Calculated properties

- ErNiAs (space group F-43m, #216): HSEsol maximum spin magnetic moment on a single atom 3.004 μ_B
- Pb2FeTaO6 (space group Pmm2), +2% uniaxial strain along [001], other dimensions held: r2SCAN (remark: not the ground state) maximum spin magnetic moment on a single atom 4.111 μ_B; vs experiment: unstrained Pb2FeTaO6 (alloy, R3m): ordered moment 3.08 μB (for Fe, 10 K, neutron powder diffraction)
- C₆H₆Cl₆FeO₉Ru₂ (space group P-1, #2): r2SCAN+SOC maximum spin magnetic moment on a single atom 3.630 μ_B, maximum absolute site-resolved orbital moment m_orb 0.040 μ_B
- K₃MnO₄ (space group I-42m, #121): r2SCAN maximum spin magnetic moment on a single atom 1.701 μ_B
- TiVPtS₆ (space group Cm, #8): MS-B86bl maximum spin magnetic moment on a single atom 1.182 μ_B
- PrSeCl (space group P4/nmm, #129), on the lattice of PrTeCl: TASK maximum spin magnetic moment on a single atom 1.924 μ_B
- Ca₂NiN₂ (space group I4/mmm, #139): HSE06 maximum spin magnetic moment on a single atom 1.248 μ_B
- Ti₂Si₂O₇ (space group C2/m, #12), +2.25% uniaxial strain along [010]: HSE06 maximum spin magnetic moment on a single atom 0.904 μ_B
- MgMnW₂O₈ (space group P2, #3), spins 120° spiral: r2SCAN maximum spin magnetic moment on a single atom 4.055 μ_B, energy difference ΔE with respect to the FM-initialised solution -9.270 meV per Mn atom
- Li₃CeSb₂ (space group P-3m1, #164): r2SCAN+SOC maximum spin magnetic moment on a single atom 0.993 μ_B, maximum absolute site-resolved orbital moment m_orb 0.206 μ_B
- FeCuO₃ (space group R-3, #148): PBEsol maximum spin magnetic moment on a single atom 1.742 μ_B
- fergusonite GdNbO₄, +3% biaxial strain in the (001) plane: DD-PBE0 maximum spin magnetic moment on a single atom 6.835 μ_B